Task: estimate the PBE result for KGdMo2O6 (space group P4/mmm).
Answer: mean atomic volume 12 Å^3/atom

Q: What does PBEsol+U give for beta-HgS (space group F-43m)?
A: The mean atomic volume is 25 Å^3/atom.
When it is measured, the volume is 25.05 Å³/atom (diffraction).